With DFT-PBEsol, we obtain for Co2Fe (R3m) ((10-10) plane strained biaxially by -1.5%) a lattice parameter c of 10.86 Å, a density of 8.884 g/cm3, an average nearest-neighbour interatomic distance of 2.360 Å, a shortest Fe–neighbor distance in the first coordination shell of 2.233 Å, a longest center-to-vertex distance in the Fe coordination polyhedron of 2.815 Å and an out-of-plane strain normal to (10-10) of 1.190 %.
Calculations on Cu3Ni3Sn2 (Pm) (ε = -3% along [001], all other strain components zero) with DFT-PBE yield an electronic density of states near the Fermi level (within about 0.2 eV) of 0.496 states/eV per atom, an E(ε) − E(0) of 8.705 meV per atom and a uniaxial stress (tension positive) of -7.050 GPa.
Calculations on GaInSe2 (P4/mmm) ((001) plane strained biaxially by +3%) with SCAN yield an average volume per atom of 23.6 Å^3/atom.
Calculations on β-SSn ((100) plane strained biaxially by -0.5%) with MACE-MPA-0+D3(BJ) (machine-learned potential) yield an average volume per atom of 23.6 Å^3/atom. In the lab, unstrained SSn (Pnma) shows a volume of 24.54 Å³/atom (diffraction).
Calculations on BiGeS4Sb (R3m) with DFT (LDA) yield an average volume per atom of 22.2 Å^3/atom.
Calculations on a two-dimensional structure of Br4LaNd with RPBE yield an E_vac − E_F of 4.01 eV.
With DFT-PBEsol, we obtain for NbO6Pb2Ti (P4mm) a density of 8.557 g/cm3, an average nearest-neighbour interatomic distance of 2.139 Å, a lattice parameter a of 5.623 Å, a lattice parameter c of 3.996 Å and an avg. NN distance at the Nb site (6 neighbors) of 1.997 Å.
With DFT-PBE, we obtain for Ag3Al2Cu3 (R-3m) (ε_biax = -3.6% in the (0001) plane, all other strains zero) (remark: doubtful: the k-mesh, or the interpolation on it, may be too coarse) an electronic density of states near the Fermi level (within about 0.2 eV) of 0.262 states/eV per atom.
Calculations on InN5Sc4 (R-3m) with DFT-PBE yield an elastic Debye temperature θ_D of 725.2 K.
With DFT (LDA), we obtain for Mg2HfTiO6 (Fm-3m) an electron effective mass of 0.28 m₀.
With PBE+U, we obtain for V2MnCoP2 (R3m) a calculated energy band gap of 0.65 eV.
With GW (G0W0@PBE), we obtain for AlN2Sc (P3m1) (at p = 9 GPa) a calculated energy band gap of 4.26 eV.
Calculations on InLiTe2 (P3m1) with DFT-PBEsol yield a bulk modulus B of 25 GPa.
Calculations on Ge2NiPt (Pmc21) (ε_biax = +3.6% in the (001) plane, all other strains zero) with DFT-PBEsol (remark: doubtful) yield an E(ε) − E(0) of 34.45 meV per atom.
With DFT-PBEsol, we obtain for TaNbN2 (Pm) (-1% uniaxial strain along [100]) an electronic density of states near the Fermi level (within about 0.4 eV) of 0.136 states/eV per atom, an E(ε) − E(0) of 1.597 meV per atom and a uniaxial stress (tension positive) of -4.369 GPa.
With PBE+D3(BJ), we obtain for TaTe4Zr (P2/m) a density of 8.120 g/cm3, an average nearest-neighbour interatomic distance of 2.817 Å, a lattice parameter a of 6.502 Å, a b of 3.751 Å, a lattice parameter c of 6.562 Å and a conventional unit cell angle β of 90.11 degrees.
With SevenNet-l3i5 (machine-learned potential), we obtain for AlIn6SnZr10 (P-31m) a Hill shear modulus of 27.01 GPa, a Hill-averaged Young's modulus of 74.11 GPa, a c11 of 144.8 GPa, a c12 of 76.04 GPa, a c13 of 67.35 GPa and a c33 of 156.9 GPa.
With DFT-PBEsol, we obtain for K2PbCuCl6 (Fm-3m) (on the lattice of K2PbCuBr6) (remark: doubtful) an electronic density of states near the Fermi level (within about 0.2 eV) of 0.299 states/eV per atom.
With DFT-PBEsol, we obtain for Al5As6In (Pmm2) a hole conductivity effective mass (directional harmonic mean) of 0.375 m₀, a Hill shear modulus of 37.14 GPa, a Hill-averaged Young's modulus of 94.53 GPa, a Poisson's ratio (Voigt–Reuss–Hill average) of 0.273 and an empirically estimated Vickers hardness of 5.607 GPa.
Calculations on C4NbTaVZr (R3m) ((0001) plane strained biaxially by +3%) with DFT-PBEsol yield an out-of-plane strain normal to (0001) of -2.109 %.
With PW91, we obtain for F6Na2Ni (Fm-3m) a calculated energy band gap of 1.42 eV.
With DFT-PBEsol, we obtain for N4Nb3Ta (P-6m2) (uniaxially strained by +1.5% along [0001]) a lattice parameter a of 5.849 Å, a lattice parameter c of 2.903 Å, a density of 9.957 g/cm3, an average nearest-neighbour interatomic distance of 2.219 Å, a shortest Nb–neighbor distance in the first coordination shell of 2.224 Å and a longest center-to-vertex distance in the Nb coordination polyhedron of 2.235 Å.
With HSE06@PBE, we obtain for BaBi4O12Sr (P2/m) a calculated minimum direct band gap of 2.565 eV.
Calculations on L12 FePd3 with MACE-MPA-0 (machine-learned potential) yield an average volume per atom of 14.8 Å^3/atom.